First-principles data

NbZrSi2O8 in P-4m2 | MACE-MPA-0 (machine-learned potential) | atomic volume 10 Å³/atom
iron thiogermanate (Fe2GeS4) in Fd-3m, under biaxial strain of +0.8% in the (001) plane | PET-OMat-S (machine-learned potential) | atomic volume 17 Å³/atom
AgIn in C2/m, +1.5% biaxial strain in the (001) plane | r2SCAN | unit-cell edge length a 5.063 Å | lattice constant b 3.743 Å | c-axis lattice parameter 4.810 Å | theoretical density 8.617 g/cm^3 | mean nearest-neighbour (NN) spacing 2.845 Å | minimum distance from In to its nearest neighbors 2.845 Å
TiO2 in P42/nmc | optB88-vdW | atomic volume 10 Å³/atom [measured: TiO2 (P42/mnm): volume = 10.38 Å³/atom (diffraction)]
HfZr3Si4 in Pmma | PBE (remark: doubtful: it includes the strain energy of another functional's geometry) | formation enthalpy -0.5 eV per atom
Sr2ZrVO6 in P4/mmm, +4.5% biaxial strain in the (001) plane, other dimensions held | PET-OMat-S (machine-learned potential) | ΔE vs. the undeformed cell 55.84 meV per atom | average in-plane stress (tensile positive) 13.19 GPa
Ruddlesden–Popper Ba3Zr2O7 | PBEsol | theoretical density 6.139 g/cm^3 | mean nearest-neighbour (NN) spacing 2.257 Å | unit-cell edge length a 4.189 Å | c-axis lattice parameter 21.78 Å | average distance from the O site to its first coordination shell 2.097 Å
LuAl3O6 in R3 | PBE | atomic volume 10 Å³/atom
Al2Ga4P3As3 in P1, -2% uniaxial strain parallel to [010] | r2SCAN+D3(BJ)-ATM | directionally averaged hole effective mass (harmonic mean) 0.233 mₑ | ΔE vs. the undeformed cell 3.729 meV per atom | uniaxial stress (tension positive) -2.737 GPa
YScAlN3 in P3m1 | PBEsol (remark: doubtful: the gap is so narrow that the bands may be inverted) | effective mass of electrons 0.27 mₑ
ordered Ga0.5Al0.5N in P3m1, -0.5% uniaxial strain parallel to [1-100] | PBE | theoretical band gap 2.9 eV
ordered Mg0.375Zn0.625O in Pm, Pm ordering, 42% unlike pairs | LDA | formation enthalpy -2.2 eV per atom
γ-indium(II) selenide, +2% uniaxial strain parallel to [0001] | optB88-vdW | frequency of the lowest Γ-point optical mode (negative values denote imaginary frequencies) 41.75 1/cm
GeZr2SiO8 in Cmm2 | PBE | frequency of the lowest Γ-point optical mode (negative values denote imaginary frequencies) 29.78 1/cm | orientationally averaged electronic relative permittivity ε_r,∞ 4.816 | direction-averaged n(0) 2.195
InAl2N3 in P3m1, fixed GaAl2N3 cell | r2SCAN | frequency of the lowest Γ-point optical mode (negative values denote imaginary frequencies) 93.42 1/cm | orientationally averaged electronic relative permittivity ε_r,∞ 4.878
Ba2FeVO6 in Pmm2 | AM05+U | theoretical band gap 0.0 eV
TaVCN in P3m1 | SevenNet-0 (machine-learned potential) (remark: without LO-TO splitting) | highest optical phonon frequency at Γ 475 1/cm
Ca4PI5 in I4/mmm | PBE+D3(BJ) | theoretical lowest direct bandgap 1.984 eV
FeNbTe2Se2 in P-6m2 | PBEsol | mean density of states in a window of roughly ±0.2 eV centred on E_F 0.912 states/eV per atom | spin polarisation in the vicinity of the Fermi level -12.35 % | maximum local spin moment 1.963 μB
Zn2SeTe in R3m, +2% uniaxial strain along [0001] | Stillinger-Weber (force field) | ΔE vs. the undeformed cell 3.007 meV per atom | uniaxial stress (tension positive) 1.823 GPa
LaRhGa3 in I4mm | r2SCAN | theoretical density 7.579 g/cm^3 | mean nearest-neighbour (NN) spacing 2.617 Å | unit-cell edge length a 4.331 Å | c-axis lattice parameter 10.53 Å | average distance from the Ga site to its first coordination shell 2.610 Å
ordered Sn0.125Si0.875 in Pmm2 | PET-OMAD-S (machine-learned potential) (remark: without LO-TO splitting) | highest optical phonon frequency at Γ 491 1/cm
Na2CaCoF7 in Ima2 | r2SCAN | maximum local spin moment 3.250 μB
PbTiNAs in P3m1 | LDA | mean density of states in a window of roughly ±0.2 eV centred on E_F 0.421 states/eV per atom | average Fermi velocity 7.481 10⁵ m/s